formula  space group  system  observed  method  remark  computed band gap E_g [eV]
Y2ScZn6Al6 intermetallic  Fmmm  +1.2% uniaxial strain parallel to [001]  -  r2SCAN  -  0.00
beta-SnS  Cmcm  +0.8% uniaxial strain parallel to [010]  unstrained SnS (Pnma): band gap = 1.01 eV (powder, diffuse reflectance spectroscopy)  SCAN  -  0.33
C5H10N2O7P2  P-1  under 4 GPa  -  HSE06+D3  -  6.26
La2Pd3CuGa4 intermetallic  P-4m2  -  -  vdW-DF-cx  -  0.00
Co2PdMn4 intermetallic  I4mm  -  -  r2SCAN  not the ground state; doubtful  0.00
La2CdSi2  C2/m  -  -  PBEsol  -  0.00
Ba2Cu2PBiO  Cm  -  -  SG4  -  0.00
Y5Ti3N8  R-3m  on the lattice of Y5Zr3N8  -  HSE06  -  0.00
RuNi3Al4 intermetallic  P4/mmm  -  -  rSCAN  -  0.00
KTlAu2I4 (potassium thallium gold iodide)  I222  -  -  LC-ωPBE  -  8.04
PuMg2 intermetallic  Fd-3m  -  -  PBEsol  -  0.00
Ta5WCo6 intermetallic  Immm  using the Ta5WMo6 cell parameters  -  HSEsol  -  0.00